First-principles data

| crystal | symmetry | system | method | formation energy per atom [eV per atom] | observed |
|---|---|---|---|---|---|
| EuPd3B | Pm-3m, cubic | - | DFT (PBEsol) | -0.53 | - |
| ScSnO | P4/nmm, tetragonal | - | r2SCAN meta-GGA | -2.20 | - |
| B2 IrAl | Pm-3m, cubic | - | r2SCAN meta-GGA | -1.04 | formation enthalpy = -185.5 kJ/mol (powder, direct synthesis calorimetry) |
| bismuth trisulfide (Bi2S3) | R-3m, rhombohedral | - | HSE06+D3 | -0.39 | Bi2S3 (orthorhombic, Pnma): formation enthalpy = -143.1 kJ/mol (298 K) |
| Y6GeS4 | Cmcm, orthorhombic | - | r2SCAN+rVV10 | -1.91 | - |
| CaBe2Ge2-type LaNi2As2 | - | - | r2SCAN meta-GGA | -0.93 | - |
| NiFe8Ga7Te8O48 | C2, monoclinic | - | HSE06 hybrid DFT | -1.37 | - |
| Cs8Au8CrI15Br8 | P1 | - | r2SCAN+rVV10 | -0.88 | - |
| Lu2Cu3Ga | Cm, monoclinic | non-spin-polarized | r2SCAN meta-GGA | -0.40 | - |
| AgIn24As7Se24 | P1 | - | r2SCAN+rVV10 | -0.53 | - |
| PbZrF6 | Cmme | - | r2SCAN meta-GGA | -3.53 | - |
| Sr2Ta2O7 | Cmcm | - | HSE06 hybrid DFT | -3.15 | - |
| Zr4C3N | R-3m, rhombohedral | - | r2SCAN meta-GGA | -1.27 | - |
| osmium (Os) | P6_3/mmc, hexagonal | - | r2SCAN+rVV10 | 0.00 | - |
| ordered Cd0.75Zn0.25Se0.0625S0.9375 | R3m, rhombohedral | - | r2SCANh | -0.87 | - |
| YZn2 | Fd-3m, cubic | - | r2SCAN meta-GGA | -0.38 | YZn2 (Imma): formation enthalpy = -143.8 kJ/mol, or -0.4968 eV/atom (powder, 298 K, zinc vapour pressure by dew point) |
| Pd3Te2 | Cmcm | - | DFT (PBEsol) | -0.35 | - |
| Li6Ni7 | R-3m, rhombohedral | - | r2SCAN meta-GGA | 0.01 | - |
| BiGaSe | Pnma, orthorhombic | - | r2SCAN+rVV10 | -0.41 | - |
| HgZnSe2 | R3m | - | r2SCAN+rVV10 | -0.50 | - |
| DySeF | Pnma, orthorhombic | - | HSE06+D3 | -3.15 | - |
| NbCuSi2 | P4/nmm | - | r2SCAN meta-GGA | -0.45 | - |
| Na2Zn2S3 | C2/c, monoclinic | - | r2SCAN+rVV10 | -1.12 | - |
| Sc4TiCo5 | P4/mmm, tetragonal | - | r2SCAN meta-GGA | -0.32 | - |
| ordered Sc0.9375In0.0625WN3 | R3, rhombohedral | - | r2SCANh | -1.03 | - |
| Al2SeO6 | P4_2/mnm, tetragonal | - | r2SCAN+rVV10 | -2.16 | - |
| Cd8PbGe7P16 | I-4, tetragonal | - | r2SCANh | -0.15 | - |
| Al7SbC32N16H32Br24 | C2, monoclinic | - | r2SCAN+D4 | -0.36 | - |
| Ta2Mn3Ir | R-3m, rhombohedral | - | r2SCAN meta-GGA | -0.29 | - |
| Ti6AlC4 | Pmma, orthorhombic | - | r2SCAN meta-GGA | -0.87 | - |
| ZrSiTe | P4/nmm | - | r2SCAN+rVV10 | -0.92 | - |
| lead zirconium oxide (PbZrO3) | R-3, rhombohedral | - | r2SCAN+rVV10 | -2.70 | - |